Computed values

Calculations on YMnIr₂Al (I4̄m2) with HSE06 (remark: not the ground state) yield a lowest ω_opt(Γ) (< 0 if imaginary) of 89.80 cm^-1. Calculations on Pb₃Sn₂S₃Se₂ (R3m) (P = 2 GPa) with r2SCAN (remark: without LO-TO splitting) yield an ω_max(Γ) of 237 cm^-1. With PBEsol, we obtain for BaInO₆I (P312) a lowest ω_opt(Γ) (< 0 if imaginary) of 92.51 cm^-1, an average ε_∞ of 3.500, an orientationally averaged refractive index in the long-wavelength limit of 1.871 and an optical anisotropy Δn (n_e − n_o) of -0.135. With revTPSS, we obtain for BaRuIrGe₂ (I4̄m2) a DOS within ~0.2 eV of E_F of 0.381 states/eV per atom. Calculations on NaPS₂ (R3m) with PET-OMAD-S (machine-learned potential) yield a lowest ω_opt(Γ) (< 0 if imaginary) of -96.31 cm^-1. When ZnSiO3 (C2/c) is measured, the volume is 11.05 Å³/atom (diffraction). Calculations on ilmenite-type zinc metasilicate with LAK yield a cell volume per atom of 9.2 Å³ per atom. Calculations on AlIn3GeO8 (Cm) (on the lattice of AlGa3GeO8) with HSE06 yield a theoretical band-gap energy of 3.72 eV. Calculations on Rb₃NaAuICl₂ (Pm) with PBEsol yield an E_form of -1.34 eV/atom. With AM05, we obtain for CsKSb₂STe₂Se (P1) a ΔE_mix vs. P1 K₂Sb₂STe₂Se and P1 Cs₂Sb₂STe₂Se of -2.363 meV/atom. With LDA, we obtain for yttrium nickel borocarbide (YNi₂B₂C) (I4/mmm) a DOS within ~0.2 eV of E_F of 0.496 states/eV per atom. With PBEsol, we obtain for Zn₄SSe₂Te (Pmm2) a polycrystalline transverse sound velocity of 2.320 km/s and a θ_D^el of 272.2 K. Calculations on TaNi (P4/nmm) (biaxially strained by -0.75% in the (001) plane) with HSE06 (remark: without LO-TO splitting) yield an ω_max(Γ) of 235 cm^-1. Calculations on double perovskite barium manganese tungstate with PBEsol+U+SOC (remark: not the ground state) yield a theoretical band-gap energy of 1.58 eV. Calculations on VMo₂S₄ (C2/m) with OFR2 (remark: not the ground state; doubtful: it includes the strain energy of another functional's geometry) yield an E_form of -0.92 eV/atom. In the lab, NaSbS2 (P-1) shows a volume of 23.95 Å³/atom (diffraction). With r²SCAN+rVV10, we obtain for sodium metathioantimonite (NaSbS₂) (Pm) a cell volume per atom of 23.5 Å³ per atom. With PBEsol, we obtain for cobalt diarsenide (CoAs₂) (P2₁/c) (-1% [010] uniaxial strain) a strain-induced change in total energy of 1.587 meV/atom and a uniaxial stress (tension positive) of -3.410 GPa. Calculations on LaAgIn₂ (R3m) with PBEsol yield a cell volume per atom of 24.2 Å³ per atom. Calculations on alpha-Zr (P63/mmc) (+4.5% shear strain between [11-20] and [0001]) with EAM (force field) yield a strain-induced change in total energy of 7.004 meV/atom and a shear stress τ of 2.090 GPa. Calculations on PbCu₂O₃ (Cmmm) with PBEsol yield an E_form of -0.68 eV/atom. Calculations on KF₂ (R3̄m) with PBEsol (remark: doubtful) yield a low-frequency dielectric constant of 7.5. With MACE-MPA-0 (machine-learned potential), we obtain for Pb4CdSTe4 (R-3m) a lowest ω_opt(Γ) (< 0 if imaginary) of 24.05 cm^-1. Experiment gives CdGa2S4 (I-4) an electron mass of 0.21 m_e (single crystal, along c, 10 K, analysis of measured exciton spectra). With PBEsol, we obtain for defect chalcopyrite cadmium gallium sulfide (I4̄) (remark: doubtful) a CBM effective mass of 0.21 m₀. With r2SCAN, we obtain for TlSiP (R3m) a compression modulus of 64 GPa. Calculations on BaSrZnTeO₆ (Cm) with SevenNet-0 (machine-learned potential) yield an E_form of -2.01 eV/atom. Calculations on Ba₄BiTe₂Br (I4/mmm) with PET-OMat-S (machine-learned potential) yield an E_form of -1.64 eV/atom. With PBEsol+D3, we obtain for Mg₂Cd₂S₃Se (P3m1) a harmonic average of the effective mass of holes over crystal directions of 0.443 m₀. With HSE06, we obtain for Mg₂SnPbPAs₃ (P1) a cell volume per atom of 27.7 Å³ per atom. With r2SCAN, we obtain for Ti3C (R-3c) (on the lattice of Ti3O) a mean distance to the closest neighbouring atom of 2.079 angstrom and a ⟨d⟩ from the C site to its 6 NNs of 2.079 angstrom. With PBEsol, we obtain for bismuth orthoniobate (BiNbO₄) (I4₁/a) an E_form of -2.16 eV/atom. Calculations on Zn₂HgTe₃ (I2₁2₁2₁) with r2SCAN yield a volumetric mass density of 7.129 g/cm3, a mean distance to the closest neighbouring atom of 2.721 angstrom, a unit-cell edge length a of 4.448 angstrom, a lattice parameter b of 7.528 angstrom, a lattice parameter c of 19.87 angstrom and an average bond length from Zn to its 4 closest atoms of 2.707 angstrom. Calculations on Co3Ge (Pm-3m) with r2SCAN (remark: doubtful) yield a volumetric mass density of 8.940 g/cm3. With r2SCAN, we obtain for ScNiF6 (R-3) a cell volume per atom of 12.9 Å³ per atom.